First-principles data

## Na3Mn2BiO6 in #12, at 15 GPa
DFT (r2SCAN) results
magnetic moment: 0.0 μ_B/atom

## VPt2S6 in #164, at 2 GPa
DFT (LDA) results
magnetic moment: 0.1 μ_B/atom

## Co2FeSi in #225
MGGAC results
magnetic moment: 1.5 μ_B/atom
observed: saturation moment per atom 1.45 μB (polycrystal, 4.2 K, SQUID magnetometry)

## CrS in P63/mmc, on the lattice of CrSe
vdW-DF-cx results
magnetic moment: 2.0 μ_B/atom

## CrPt2In in #123, (001) plane strained biaxially by -2.4%
SCAN results
magnetic moment: 0.0 μ_B/atom

## Eu2BiSb2 in #71, at 2 GPa
DFT (r2SCAN) results
magnetic moment: 2.7 μ_B/atom

## Cd2In3MnS8 in #166
MGGAC results
magnetic moment: 0.3 μ_B/atom

## Zn2Fe3Ge in #166, uud state
DFT (r2SCAN) results
magnetic moment: 0.3 μ_B/atom

## FeCo3Ru4Ni6 in #6
DFT-PBEsol results
magnetic moment: 0.4 μ_B/atom

## MnPt4Fe5 in #83
DFT (LDA) results
magnetic moment: 1.8 μ_B/atom

## TaV3O8 in #148
DFT (r2SCAN) results
magnetic moment: 0.3 μ_B/atom

## CdI2-type vanadium ditelluride, uniaxially strained by +1% along [0001]
rev-vdW-DF2+SOC results
magnetic moment: 0.3 μ_B/atom

## MoAu5 in #10, (001) plane strained biaxially by -0.8%
hybrid DFT (HSE06) results
magnetic moment: 0.0 μ_B/atom

## Ca2FeO3Br in #129
DFT (LDA) results
remark: not the ground state
magnetic moment: 0.6 μ_B/atom

## HfVO4 in #109, uniaxially strained by +1% along [100]
DFT (r2SCAN) results
magnetic moment: 0.2 μ_B/atom

## TaRe3Se6Te2 in #187
DFT (LDA) results
magnetic moment: 0.0 μ_B/atom

## FeBr3 in R-3, at 0.5 GPa
LAK results
magnetic moment: 0.0 μ_B/atom

## MnAl in P4/mmm, -2.25% uniaxial strain along [001], other dimensions held
MS-PBEl results
magnetic moment: 1.2 μ_B/atom

## KUCuS3 in #63, uniaxially strained by +1% along [001]
BEEF-vdW results
magnetic moment: 0.3 μ_B/atom

## UIr2Si2 in #129
DFT-PBEsol results
remark: not the ground state
magnetic moment: 0.2 μ_B/atom

## wolframite nickel tungstate, (010) plane strained biaxially by +1%
LAK results
magnetic moment: 0.3 μ_B/atom

## Ni7Pd2 in #189
DFT (LDA) results
magnetic moment: 0.6 μ_B/atom

## Ba4TiRuO8 in #65, under uniaxial strain of -1.5% in the [010] direction, other dimensions fixed
DFT (LDA) results
magnetic moment: 0.1 μ_B/atom

## L21 MnIr2Ga
DFT (LDA) results
magnetic moment: 1.0 μ_B/atom